Calculated properties

When ordered ZnS$_{0.5}$Te$_{0.5}$ [R3m] is calculated with PBE (remark: doubtful: it includes the strain energy of another functional's geometry), the E$_{form}$ is -0.4 eV per atom.

When a neutral Ir-on-Si antisite (next to 6 Ir and 3 Ti) in Ti3Ir3GeSi2 [P3] (27-atom cell) is calculated with PBEsol, the mean outward NN displacement Δr around the defect is 0.039 angstrom and the maximum atomic displacement in the host lattice is 0.456 angstrom.

When VTa$_{2}$C$_{3}$ [C2/c] is calculated with SevenNet-0 (machine-learned potential), the volume per atom is 11 Å³/atom.

We ran PBE+D3(BJ) on a two-dimensional structure of BiSbTe$_{3}$ [R3m] (3 monolayers) (remark: doubtful) and found that its VBM depth below vacuum is 4.8 eV.

When Al$_{5}$GaP$_{6}$ [P3m1] is calculated with PBE, the calculated maximum bandgap in the neighbourhood of the Fermi energy is 1.729 eV and the calculated highest occupied to lowest unoccupied eigenvalue gap is 1.729 eV.

We ran PBE on the AlGa$_{2}$P$_{3}$ (11$\bar{2}$0) surface [P3m1] (3.9-Å-thick slab) and found that its EA is 3.7 eV.

We ran r2SCAN on VTaO$_{5}$ [P2$_{1}$/m] and found that its length of lattice vector a is 3.917 angstrom, its unit-cell parameter b is 3.722 angstrom, its cell parameter along the c axis is 12.40 angstrom, its mass density is 5.731 g cm⁻³, its avg. NN distance r$_{NN}$ is 1.796 angstrom and its angle β between the conventional lattice vectors a and c is 90.09 °.

When rutile tungsten dioxide is calculated with PBEsol, the length of lattice vector a is 4.966 angstrom, the cell parameter along the c axis is 2.678 angstrom, the mass density is 10.86 g cm⁻³, the avg. NN distance r$_{NN}$ is 1.968 angstrom and the minimum nearest-neighbour distance is 1.968 angstrom. Experiment gives WO2 (MoO2 type, monoclinic, P21/c) a density of 10.82 g/cm³ (X-ray).

When the HgCd$_{2}$S$_{2}$Se (11$\bar{2}$0) surface [P3m1] (8.5-Å-thick slab) is calculated with HSE06@PBE, the EA is 4.4 eV.

We ran PBEsol+U on the (010) surface of ZnAs [Pbca] (11.0 Å film) and found that its calculated bandgap is 0.8 eV. Measurements on bulk ZnAs (Pbca) find a band gap of 0.9 eV (diffuse reflectance).

When a neutral N vacancy in HfZrN2 [R-3m] (28-atom cell, from the pure elements) is calculated with PET-OMAD-S (machine-learned potential), the ΔE$_{f}$ is 3.3 eV.

When Mn$_{6}$YGe$_{6}$ [P6/mmm] is calculated with PBEsol, the net magnetization is 0.9 Bohr magnetons per atom.